First-principles data

SCAN0 predicts that HgMg$_{2}$S$_{2}$Se in R3m has a calculated energy band gap of 2.45 eV.

HSE06 predicts that Cd$_{6}$S$_{5}$Te in R3 (under 1.5 GPa) has a calculated energy band gap of 1.97 eV.

MS2 gives BaTiSe$_{3}$ in P3m1 a calculated energy band gap of 0.81 eV. Measurements on BaTiSe3 (P31c) find a band gap of 0.2 eV (lowest absorption edge in polarised infrared transmission).

vdW-DF2 gives Al$_{2}$Ga$_{2}$SnO$_{8}$ in C2/m a calculated energy band gap of 3.00 eV.

mBEEF predicts that Zn$_{2}$SiTe$_{4}$ in I$\bar{4}$2m has a calculated energy band gap of 2.00 eV.

AM05 gives B$_{2}$Al$_{2}$NP$_{3}$ in P3m1 (-0.5% [11$\bar{2}$0] uniaxial strain) a calculated energy band gap of 0.00 eV.

HSE06 gives Nb$_{2}$MoSiGe$_{5}$ in C2 a calculated energy band gap of 0.00 eV.

r2SCAN gives spinel Zr$_{3}$N$_{4}$ a calculated energy band gap of 0.97 eV. In experiments on Zr3N4 (cubic Th3P4 type, I-43d), the band gap is 1.6 eV (direct; spectroscopy combined with theory, soft X-ray spectroscopy).

r2SCAN+D3(BJ) predicts that NbMo3Se6Te2 in P3m1 (-0.8% biaxial strain in the (0001) plane) has a calculated energy band gap of 0.00 eV.

r2SCAN predicts that Cu$_{4}$Hf$_{2}$Te$_{5}$S in Cm has a calculated energy band gap of 0.44 eV.

HSE06 gives NbMo$_{2}$Pt$_{2}$Ga$_{6}$ in Cm a calculated energy band gap of 0.00 eV.

r2SCAN predicts that Ge2PN3 in P21 has a calculated energy band gap of 1.11 eV.